formula, symmetry, system, theory, remark, result, observed
monoclinic LiMnO2, C2/m, -, r²SCAN+U, -, volume 9.2 Å³/atom, LiMnO2 (Pmmn): volume 9.23 Å³/atom (diffraction)
YRhGe₂, Immm, (001) surface plane, r2SCAN, -, surface energy 1.30 J/m2, -
double perovskite La₂MgSnO₆, -, -, r²SCAN+rVV10, -, volume 12.8 Å³/atom, -
Mg₂AlCr₃S₈, R-3m, -, HSE06, -, theoretical least direct gap 3.14 eV, -
Y₃SnSe₂, C2/c, -, r²SCAN+rVV10, -, shear modulus 45 GPa; Young's modulus 111 GPa, -
Heusler Fe₂VAl, -, -, PBEsol, -, net moment 0.00 μB/atom, -
MnCr₂Se₄, C2/m, -, r²SCAN+rVV10, -, net moment 0.00 μB/atom, -
stannite-type Cu₂CdGeTe₄, -, Cl interstitial, "the study of a defect (r²SCAN+rVV10, against HSE06's band edges)", -, "defect's formation energy in mid-gap, under the growth that favours it 2.44 eV; interstitial's formation energy in mid-gap, from its element 0.81 eV", -
Nd₂Ni₂Al, Immm, -, r2SCAN, 4f moments left out, net moment 0.00 μB/atom, -
K3LiPtO4, C2/c, -, HSE06, -, energy of formation -1.22 eV/atom, -
Nd3Pt4Zn4, Immm, (011) surface, RPBE, -, adsorption energy of H by RPBE -0.22 eV; adsorption energy of CH3 by RPBE 0.71 eV; adsorption energy of H less that of CH3 by RPBE -0.93 eV, -
FeGeSi₃₀, P1, "(2-11) surface plane, spin polarisation off", r2SCAN, perhaps lowered by a distortion, surface energy 1.52 J/m2, -
PbTe3, P4/mmm, -, r²SCAN+rVV10, -, bulk modulus 49 GPa, -
LaHgGa, P-6m2, (10-11) surface plane, r2SCAN, -, surface energy 0.70 J/m2, -
BaSr₂In₆O₁₂, P-6, -, r2SCAN, -, bulk modulus 143 GPa, -
AgIn3Sb2Te2, P-4m2, start: HSE06, GW (G0W0@HSE06), -, theoretical band gap 0.52 eV, -
ScHf₆N, C2/c, neutral missing Sc atom, r2SCAN, -, change of the net moment by a vacancy 0.23 μB, -
Hg₈Cd₇TiTe₈S₈, P1, -, r²SCAN+rVV10, the magnetic order is undecided, net moment 0.06 μB/atom, -
Rh5Pt4, I4/mmm, (211) surface, r2SCAN, -, surface energy 2.23 J/m2, -
In2TeS2, Cmc21, -, r²SCAN+rVV10, -, bulk modulus 25 GPa, -
Ni₂SnP, Pnma, -, r2SCAN, -, shear modulus 62 GPa; Young's modulus 161 GPa, -
chalcopyrite MgSiN₂, I-42d, -, r2SCAN, -, energy of formation -1.34 eV/atom, -
matlockite-type SrClF, -, -, r2SCAN, -, energy of formation -3.61 eV/atom, -
Nb₅Se₄, I4/m, -, r2SCAN, -, density 7.60 g/cm³; energy above competing phases 12 meV/atom; cohesive energy 5.50 eV/atom; states at Fermi level 0.53 per eV per atom, -
ZnGeO₃ ilmenite, -, -, r2SCAN, -, elongation of the equilibrium shape 1; flatness of the equilibrium shape 1.94; share of the equilibrium shape on its main form of face 35 %; mean surface energy of the equilibrium shape 0.99 J/m²; formation energy of a 5 nm particle -1.672 eV per atom; sphericity of the equilibrium shape 0.86, -
Ir₂Ge₅, C2/c, -, r2SCAN, -, bulk modulus 145 GPa, -
Mg₈Sn₇SiAs₁₆, I-4, -, HSEsol, -, energy of formation -0.38 eV/atom, -
Fe₃Sn₇, Im-3m, (100) surface plane, RPBE, relaxed again into space group I4/mmm, adsorption energy of COOH by RPBE -0.42 eV; adsorption energy of HCOO by RPBE -1.08 eV; adsorption energy of COOH less that of HCOO by RPBE 0.653 eV, -
K₄As₂Se₅, Cm, -, r2SCAN, -, energy of formation -0.85 eV/atom, -
LaRu4Ge6, I-42m, -, r2SCAN, -, density 8.32 g/cm³; energy above competing phases 57 meV/atom; cohesive energy 5.20 eV/atom; states at Fermi level 0.47 per eV per atom, -
Ta4Nb7AsO28F4, Cmm2, -, HSE06, -, theoretical band gap with spin-orbit coupling 3.17 eV; density 6.28 g/cm³; energy above competing phases 93 meV/atom, -
Pb₄SnSe₅, R-3m, -, HSE06 with spin-orbit coupling, -, theoretical band gap 0.00 eV, -